DFT results

Calculations on orthorhombic iron disilicide (Cmce) with r2SCAN yield an elastic shear modulus of 147 GPa and an elastic modulus of 354 GPa. Experimentally, it has a Young's modulus of 205 GPa.
With HSE06, we obtain for Mg3HgTe4 (I-42m) a calculated Eg of 2.24 eV.
Calculations on orthorhombic CsBeAsO4 (Pna2_1) with r2SCAN yield an E_f of -2.10 eV atom⁻¹.
Calculations on monoclinic Li4Ni3Co(PO4)4 (Pm) with r²SCAN+U yield a magnetization M of 0.04 μB/atom.
With r²SCAN+rVV10, we obtain for rock salt sodium chloride a volume of 21.6 Å³/atom. Experiment gives it a volume of 21.99 Å³/atom (293 K, diffraction).
Calculations on Mn2Fe3Ga3 (C2/m) with r2SCAN yield a magnetization M of 0.00 μB/atom.
With r²SCAN+rVV10, we obtain for monoclinic Ge2TeS2 (Cc) a volume of 32.5 Å³/atom.
With r²SCAN+rVV10, we obtain for tetragonal ordered CdSn0.5Ge0.5P2 (I-4) an E_f of -0.16 eV atom⁻¹.
Calculations on tetragonal LaZn3Ga (I4mm) with r2SCAN yield a volume of 19.4 Å³/atom.
Calculations on cubic Mn4C (Pm-3m) with r2SCAN yield a magnetization M of 1.10 μB/atom.
With r²SCAN+rVV10, we obtain for tetragonal Sr2Ca2P2O (I4/mmm) a mass per unit volume of 3.40 g cm⁻³, an energy relative to competing phases of -85 meV atom⁻¹ and a cohesive energy Ec of 4.57 eV atom⁻¹.
With AFQMC on cohesion (against r²SCAN), we obtain for chalcopyrite CdSnP2 (I-42d) a ΔE_coh (AFQMC − DFT) of 0.11 eV atom⁻¹.